Computed values

Experiment gives unstrained HfSe2 (P-3m1) a band gap of 1.13 eV. When 1T-hafnium diselenide (+0.75% isotropic strain within the (0001) plane) is calculated with PBE+D3(BJ), the computed E_g is 0.27 eV.

We ran PBEsol on a sheet of AlCl₃ (aluminium chloride) (+2% equibiaxial in-plane strain) and found that its E_vac − E_VBM is 7.88 eV.

When BaCaF2Cl2 (R-3m) is calculated with PBE, the V/N is 24.9 Å³ per atom.

We ran r²SCAN on LuAlO₃ (LuAP) (R3c, no. 161) and found that its electron effective mass m* is 0.40 m₀.

We ran LDA on a sheet of PdTa₂S₄Se₂ and found that its work function is 5.80 eV.

When GaBAs2 (P-4m2) (on the lattice of GaBP2) is calculated with PET-OMAD-S (machine-learned potential), the bulk elastic modulus is 169 GPa.

When B1 hafnium mononitride is calculated with LDA, the DOS within ~0.2 eV of E_F is 0.294 states/eV per atom and the mean magnitude of the group velocity on the Fermi surface is 11.20 10⁵ m/s.

We ran PBE on Li₂TaNbO₆ (C2, no. 5) (-4.5% isotropic strain within the (001) plane) and found that its V/N is 11.3 Å³ per atom.

We ran PBE on KNO3 (R3m) (remark: doubtful) and found that its hole conductivity effective mass (directional harmonic mean) is 3.811 m₀.

When Te (trigonal chain structure, P3121) is measured, the bulk modulus is 19.4 GPa (high-pressure x-ray diffraction). We ran r2SCAN+rVV10 on Te (Pmma) and found that its bulk elastic modulus is 42 GPa.

When Sn₂GeSi (R3m, no. 160) (+3.6% isotropic strain within the (0001) plane) is calculated with GFN1-xTB (tight binding), the strain-induced change in total energy is 21.87 meV atom⁻¹ and the ⟨σ_∥⟩ (tension positive) is 3.661 GPa.

When RbAgO (I4/mmm, no. 139) is calculated with rSCAN, the computed E_g is 1.83 eV.

When W₂Re₂Se₇Te (Pm, no. 6) (uniaxially strained by +3% along [100]) is calculated with PBE+D3(BJ), the maximum distance from Se to its first-shell neighbors is 2.617 Å and the average Poisson strain is -0.682 %.

We ran LDA on MnCl2 (P-3m1) (remark: not the ground state) and found that its computed E_g is 1.05 eV.

When SnGe₁₁ (P3m1, no. 156) is calculated with PET-OMAD-S (machine-learned potential) (remark: without LO-TO splitting), the highest-frequency Γ mode without LO–TO splitting is 275 cm⁻¹.

We ran MACE-MPA-0 (machine-learned potential) on vacancy-ordered double perovskite cesium hexachloroplumbate(IV) (Fm-3m, no. 225) (uniaxially strained by +2.25% along [111]) and found that its strain-induced change in total energy is 0.662 meV atom⁻¹ and its uniaxial stress σ (positive in tension) is 0.262 GPa.

We ran r²SCAN on Sr₂PbHfO₆ (P4/mmm, no. 123) (at p = 8 GPa) and found that its unit-cell parameter a is 4.106 Å, its c-axis length is 8.190 Å, its ρ is 7.900 g/cc, its ⟨d_NN⟩ is 2.203 Å and its mean distance between the lead site and the 6 closest atoms is 2.067 Å.

We ran MACE-MPA-0 (machine-learned potential) on fcc lithium metal and found that its ΔE vs. BCC is 5.62 meV atom⁻¹.

We ran HSE06@PBE on Sn₂Ge₆Se₅Te₃ (Pm, no. 6) and found that its computed E_g (direct) is 0.911 eV.

Experimentally, unstrained AlN (P63mc) has a band gap of 6.23 eV (300 K). We ran GW (G0W0 from PBE) on AlN (aluminum nitride) (Fm-3m, no. 225) (uniaxially strained by +2% along [111]) and found that its computed E_g is 5.59 eV.

When Zr₃CN (R-3, no. 148) (uniaxially strained by +0.8% along [0001]) is calculated with r2SCAN+SOC, the DOS within ~0.2 eV of E_F is 0.687 states/eV per atom.

When Bi₃SbTe₆ (R3m, no. 160) is calculated with PBE+D3(BJ), the unit-cell parameter a is 4.359 Å, the c-axis length is 60.32 Å, the ρ is 7.601 g/cc and the ⟨d_NN⟩ is 3.083 Å.

We ran r²SCAN on MoReS₂Te₂ (P-6m2, no. 187) and found that its DOS within ~0.2 eV of E_F is 0.305 states/eV per atom.

We ran PBE on WCo2Al (P4/mmm) (on the lattice of NbCo2Al) and found that its DOS within ~0.2 eV of E_F is 0.591 states/eV per atom and its mean magnitude of the group velocity on the Fermi surface is 3.453 10⁵ m/s.

When Si (Fd-3m) is measured, the shear modulus is 68.9 GPa, the Young's modulus is 160 GPa (diamond), the C11 is 167.5 GPa (diamond), the C12 is 63.94 GPa (single crystal, 300 K), the C44 is 79.6 GPa (single crystal, 298 K, adiabatic) and the Poisson's ratio is 0.22 (polycrystal, polysilicon). When Si (silicon) is calculated with GFN1-xTB (tight binding), the VRH shear modulus G is 47.10 GPa, the VRH Young's modulus is 119.1 GPa, the elastic stiffness c11 is 129.4 GPa, the elastic stiffness c12 is 61.32 GPa, the elastic stiffness c44 is 58.53 GPa and the Poisson's ratio (Voigt–Reuss–Hill average) is 0.264.

We ran PET-MAD-S 1.6 (machine-learned potential) on MgZnGa (I-4m2, no. 119) (remark: without LO-TO splitting) and found that its highest-frequency Γ mode without LO–TO splitting is 250 cm⁻¹.

We ran r²SCAN on V₃Al₂N (P4₁32, no. 213) and found that its V/N is 11.9 Å³ per atom.

When unstrained SiC (phase not stated) is measured, the hole mass is 1 m_e (mean value). We ran PBEsol on 39R-silicon carbide (+1.5% isotropic strain within the (0001) plane) and found that its hole conductivity effective mass (directional harmonic mean) is 0.505 m₀, its strain-induced change in total energy is 8.305 meV atom⁻¹ and its ⟨σ_∥⟩ (tension positive) is 8.394 GPa.

When tetragonal PbTiO3 (P4mm) is calculated with LDA, the computed E_g (direct) is 1.994 eV.

When α-quartz SiO2 (P3221) (+2% biaxial strain in the (0001) plane) is calculated with Vashishta (force field), the strain-induced change in total energy is 2.274 meV atom⁻¹ and the ⟨σ_∥⟩ (tension positive) is 1.383 GPa.

We ran PBE on PdNi₃ (Cmmm, no. 65) and found that its bulk elastic modulus is 184 GPa.

We ran HSE06 on ThMnSe₃ (Cmcm, no. 63) (remark: not the ground state) and found that its largest single-site spin moment (m_max) is 4.354 μB.